* RuAl3 [Cmcm]: HSE06 density of states within about 0.2 eV of the Fermi energy 0.280 states/eV per atom
* Ti2ZrVGe2 [P-4m2], -1% biaxial strain in the (001) plane: PBEsol+SOC density of states within about 0.2 eV of the Fermi energy 0.869 states/eV per atom
* ScNi5 [F-43m]: WC density of states within about 0.2 eV of the Fermi energy 1.466 states/eV per atom
* AuCd-type MoIr, -1% biaxial strain in the (001) plane: HSE06 density of states within about 0.2 eV of the Fermi energy 0.541 states/eV per atom, ⟨vF⟩ 6.602 10⁵ m/s, strain-induced change in total energy 6.948 meV per atom, average in-plane normal stress (+ tensile, − compressive) -7.845 GPa
* Co2FeAl [Fm-3m], -3% biaxial strain in the (001) plane, other dimensions held: PBEsol density of states within about 0.2 eV of the Fermi energy 0.324 states/eV per atom, ⟨vF⟩ 5.336 10⁵ m/s, spin polarization near the Fermi level 29.60 %, maximum local spin moment 2.659 μB, strain-induced change in total energy 30.96 meV per atom, average in-plane normal stress (+ tensile, − compressive) -16.04 GPa [measured: CoFe0.5Al0.5 (Pm-3m): ordered moment 2.68 μB (film, 10 nm, for Fe, 300 K, XMCD sum rules)]
* Ag (silver), +3% biaxial strain in the (111) plane: HSE06 density of states within about 0.2 eV of the Fermi energy 0.235 states/eV per atom, ⟨vF⟩ 16.25 10⁵ m/s
* Pt3In [Cmmm]: rev-vdW-DF2 density of states within about 0.2 eV of the Fermi energy 0.553 states/eV per atom, ⟨vF⟩ 4.198 10⁵ m/s
* ScPtC2 [P4/nmm], on the lattice of ScCoC2: HSE06 density of states within about 0.2 eV of the Fermi energy 0.163 states/eV per atom
* Hf3SSe2Te3 [P3m1], -4.5% biaxial strain in the (0001) plane, other dimensions held: r²SCAN density of states within about 0.2 eV of the Fermi energy 0.221 states/eV per atom
* BaCa [P4/mmm]: HISS density of states within about 0.2 eV of the Fermi energy 1.405 states/eV per atom, ⟨vF⟩ 2.636 10⁵ m/s
* Ti4GaSn [P-6m2]: HSE03 (remark: doubtful: the k-mesh, or the interpolation on it, may be too coarse) density of states within about 0.2 eV of the Fermi energy 0.654 states/eV per atom
* Ti3Mo2Co [P4/mmm]: WC density of states within about 0.2 eV of the Fermi energy 1.109 states/eV per atom, spin polarization near the Fermi level -0.47 %, maximum local spin moment 0.516 μB
* InCu4Sn [F-43m], on the lattice of AgCu4Sn: MVS density of states within about 0.2 eV of the Fermi energy 0.256 states/eV per atom
* MoZrTa2Si2 [Fmm2]: vdW-DF3-opt2 density of states within about 0.2 eV of the Fermi energy 0.649 states/eV per atom
* Sc2HfLi [P4/mmm]: PBEsol density of states within about 0.2 eV of the Fermi energy 1.234 states/eV per atom, ⟨vF⟩ 2.052 10⁵ m/s, shear modulus (VRH average) 23.13 GPa, Young's modulus (Voigt–Reuss–Hill average) 58.40 GPa, elastic modulus C11 107.2 GPa, elastic modulus C12 13.37 GPa
* TiMoN [P4/nmm]: r2SCAN+SOC density of states within about 0.2 eV of the Fermi energy 0.556 states/eV per atom